First-principles data

Calculations on CrCoIr2 in Pmmn with DFT-PBEsol yield an incompressibility of 342 GPa.

With DFT (r2SCAN), we obtain for tetragonal RbNaS in P4/nmm, tetragonal an incompressibility of 25 GPa.

With DFT (r2SCAN), we obtain for tetragonal ZrTi3As2 in I4mm, tetragonal an incompressibility of 143 GPa.

Calculations on tetragonal NdZnAsO in P4/nmm, tetragonal with r2SCAN+rVV10 yield an incompressibility of 82 GPa.

With DFT (r2SCAN), we obtain for tetragonal Zr5Co4Ni in P4/mmm, tetragonal an incompressibility of 135 GPa.

Calculations on orthorhombic strontium thioaluminate in Fddd, orthorhombic with DFT (r2SCAN) yield an incompressibility of 44 GPa.

When HgGa2Se4 (I-4) is measured, the bulk modulus is 39 GPa (powder, high-pressure XRD to 13.2 GPa in methanol-ethanol). With DFT (r2SCAN), we obtain for defect chalcopyrite mercury gallium selenide an incompressibility of 38 GPa.

Calculations on rhombohedral LaGaTe2 in R-3m, rhombohedral with r2SCAN+rVV10 yield an incompressibility of 32 GPa.

With DFT (r2SCAN), we obtain for NaCuSe2 in Cccm an incompressibility of 41 GPa.

With DFT (r2SCAN), we obtain for Al(SeH)Se in Pca21 an incompressibility of 12 GPa.

Calculations on monoclinic Cu2Mn3O8 in C2/m, monoclinic with DFT (r2SCAN) yield an incompressibility of 161 GPa.

In the lab, InSb (F-43m) shows a bulk modulus of 47.4 GPa (zincblende). Calculations on indium(III) antimonide with DFT (r2SCAN) yield an incompressibility of 43 GPa.

Calculations on LaCuO3 in Pm-3m with r2SCAN+U yield an incompressibility of 192 GPa.

With DFT (r2SCAN), we obtain for tetragonal Hg2SnSiP4 in I-4, tetragonal an incompressibility of 74 GPa.

With DFT (r2SCAN), we obtain for cubic CePtSb in F-43m, cubic an incompressibility of 94 GPa.

With r2SCAN+U, we obtain for K3V3O8 in P-3m1 an incompressibility of 60 GPa.

With DFT (r2SCAN), we obtain for Ta2V3C4 in C2/m an incompressibility of 265 GPa.

Calculations on orthorhombic V5P2N in Pbam, orthorhombic with DFT (r2SCAN) yield an incompressibility of 235 GPa.

With DFT (r2SCAN), we obtain for A15 Nb3Ir an incompressibility of 234 GPa.

Calculations on Mn2Sn3O8 in C2/m with DFT (r2SCAN) yield an incompressibility of 131 GPa.

Calculations on monoclinic K2Ni3F8 in P2_1/c, monoclinic with r2SCAN+U yield an incompressibility of 51 GPa.

Calculations on trigonal CaAs2O6 in P-31m, trigonal with DFT (r2SCAN) yield an incompressibility of 133 GPa.

With r2SCAN+rVV10, we obtain for rhombohedral Al6Ge5 in R-3c, rhombohedral an incompressibility of 76 GPa.

With DFT (r2SCAN), we obtain for rhombohedral Sc3Fe7B2 in R-3m, rhombohedral an incompressibility of 146 GPa.

Calculations on orthorhombic K2Cu(CO3)2 in Fdd2, orthorhombic with r2SCAN+U yield an incompressibility of 39 GPa.

Calculations on monoclinic Rb3MnO3 in P2_1/c, monoclinic with r2SCAN+U yield an incompressibility of 38 GPa.

With DFT (r2SCAN), we obtain for MoPt2-type WPt2 an incompressibility of 316 GPa.

With DFT (r2SCAN), we obtain for orthorhombic Hf3V2Ga6 in Pmmn, orthorhombic an incompressibility of 123 GPa.

With r2SCAN+rVV10, we obtain for monoclinic Ge5Se4S in C2/m, monoclinic an incompressibility of 66 GPa.

With DFT (r2SCAN), we obtain for orthorhombic HfMnAl in Imma, orthorhombic an incompressibility of 108 GPa.

As measured, MnGa2Se4 (I-4) has a bulk modulus of 44 GPa (low-pressure tetragonal phase, high-pressure X-ray diffraction). With r2SCAN+rVV10, we obtain for defect chalcopyrite manganese gallium selenide an incompressibility of 42 GPa.

Calculations on tetragonal ZrCo2Si2 in I4/mmm, tetragonal with revTPSS yield an incompressibility of 206 GPa.